First-principles data

Ni₂NpSi₂ [I4/mmm], +0.75% biaxial strain parallel to (110) by PBEsol+SOC → largest local magnetic moment (spin contribution) 3.000 μ_B, maximum absolute local orbital moment 3.178 μ_B
C₆H₁₄Cl₄CoP₂ [P2₁/c] by r²SCAN+rVV10 → largest local magnetic moment (spin contribution) 2.534 μ_B
Pb2CoTeO6 [R-3], +2.4% uniaxial strain along [0001] by GGA-PBEsol → largest local magnetic moment (spin contribution) 2.537 μ_B, ΔE vs. the undeformed cell 3.636 meV/atom, stress along the uniaxial loading direction (positive for tension) 4.001 GPa [experiment: unstrained Pb2CoTeO6 (monoclinic ordered double perovskite, P21/c): ordered moment = 2.43 μB (for Co, 5 K, neutron powder diffraction)]
In₃MnSr [Pm3̄m], -1% [001] uniaxial strain by HLE16 → largest local magnetic moment (spin contribution) 3.679 μ_B